Calculated properties

formula, space group, case, method, remark, result, experiment
wurtzite InN, P63mc, -2.4% uniaxial strain along [11-20], GGA-PBEsol, -, lowest optical phonon at the zone centre (negative if imaginary) 80.38 cm⁻¹, -
Pb2CdSn2S5, "R-3m, no. 166", -0.75% (0001) biaxial strain, r2SCAN+rVV10, -, volume 24 Å³/atom, -
Ga4AlBN6, R3, "+2% uniaxial strain along [0001], other dimensions held", r²SCAN, -, static dielectric constant 10, -
YMn2Zn, R3m, -, vdW-DF2, -, density of states within about 0.2 eV of the Fermi level 0.771 states/eV per atom; mean Fermi velocity 2.569 10⁵ m/s; largest spin moment on one atom 0.000 μB, -
zinc-blende BeO, -, -1.5% (001) biaxial strain, HSE, -, computed band gap 8.6 eV, unstrained BeO (adamantine): band gap 10.5 eV (300 K)
RbCsZnO2, I4mm, -, GGA-PBEsol, -, shear modulus (Hill average) 9.94 GPa; Young's modulus (Hill average) 26.53 GPa; elastic constant C11 33.77 GPa; elastic constant C12 16.33 GPa; elastic constant C13 23.84 GPa, -
MgZn2Sb2, "P-3m1, no. 164", -, HSE, -, volume 24 Å³/atom, -
La2OSeF2, "R-3m, no. 166", -, SevenNet-l3i5 (machine-learned potential), -, lowest optical phonon at the zone centre (negative if imaginary) 47.93 cm⁻¹, -
β-cristobalite SiO2, "I-42d, no. 122", -, PET-OMat-S (machine-learned potential), -, volume 16 Å³/atom, SiO2 (P3121): volume 12.62 Å³/atom (diffraction)
Ba2AlVO6, "Fm-3m, no. 225", -, r²SCAN, -, electron effective mass 1.41 m_e, -
Al3Ga5C2O8, "P1, no. 1", -, GGA-PBEsol, -, electron effective mass 0.33 m_e, -
Zn8S3Se5, "R3m, no. 160", -, PET-OMat-S+D3(BJ) (machine-learned potential), -, formation energy -0.7 eV/atom, -
Fr2Na3Br2Cl3, "Cm, no. 8", -, r²SCAN, -, mean electronic relative permittivity 2.542; long-wavelength refractive index (mean over directions) 1.595, -
rock-salt TaC, Fm-3m, "-1.5% biaxial strain in the (110) plane, other dimensions held", MS-PBEl, -, "density of states within about 0.2 eV of the Fermi level 0.294 states/eV per atom; mean Fermi velocity 10.03 10⁵ m/s; energy relative to the unstrained cell 12.97 meV/atom; mean in-plane stress, positive in tension -12.93 GPa", -
ε-Ag3Sn, -, under uniaxial strain of -1.5% in the [010] direction, GGA-PBEsol, doubtful, density of states within about 0.2 eV of the Fermi level 0.263 states/eV per atom, -
SrMg2TeO6, "R-3, no. 148", -, r2SCAN+D4, -, static dielectric constant 11, -
Sc4Ir2Au, "R-3m, no. 166", -, MACE-MPA-0 (machine-learned potential), -, lowest optical phonon at the zone centre (negative if imaginary) 73.77 cm⁻¹, -
K2PtCl4, "P4/mmm, no. 123", -, PET-OMAD-S (machine-learned potential), -, volume 29 Å³/atom, volume 29.23 Å³/atom (diffraction)
CaGaH5, "P2_1, no. 4", +1% (001) biaxial strain, SevenNet-l3i5 (machine-learned potential), -, volume 11 Å³/atom, -
LaNiGa, "P-6m2, no. 187", -, PBEsol+DMFT, -, largest lasting moment of a d shell in the paramagnet 0.061 μB; largest instantaneous moment of a d shell 1.014 μB; mass enhancement of the quasiparticles 1.159, -
Al5AsSb4, R3m, at 3 GPa, optB88-vdW, -, computed band gap 0.6 eV, -
CsCO3, "R-3c, no. 167", -, SevenNet-l3i5 (machine-learned potential), -, formation energy -1.5 eV/atom, -
Ge4SnTe5, "R-3m, no. 166", -, GGA-PBEsol, without LO-TO splitting, highest zone-center phonon 160 cm-1, -
ZrTa2NbB4, Pmm2, -, PET-MAD-S 1.6 (machine-learned potential), -, lowest optical phonon at the zone centre (negative if imaginary) 115.5 cm⁻¹, -
Sn2SiGe3, "P3m1, no. 156", -, optB86b-vdW, -, formation energy 0.1 eV/atom, -
MgCdAs4, F222, 1 + 1 superlattice, PET-OMat-S (machine-learned potential), -, mean lattice thermal conductivity at 300 K 2.391 W/(m K); mean lattice thermal conductivity at 300 K with a single isotope of each element 2.408 W/(m K), -
PtLi2Cu4, I4/mmm, -, GGA-PBEsol, -, bulk modulus 107 GPa, -
Ag10InSn, C2/m, -1.5% biaxial strain in the (001) plane, r²SCAN, -, volume 18 Å³/atom, -
Cr2Ru3Ir3, "Fmmm, no. 69", -, WC, -, magnetic moment 0.2 μB/atom, -
Fr6Se2IBr, "P-6m2, no. 187", -, PET-MAD-S 1.6 (machine-learned potential), -, volume 59 Å³/atom, -
AcZn2PN4, "I-42m, no. 121", -, GGA-PBEsol, -, elastic Debye temperature 449.3 K, -
Pb3ZnSn2Te6, "Amm2, no. 38", -, r²SCAN, without LO-TO splitting, highest zone-center phonon 161 cm-1, -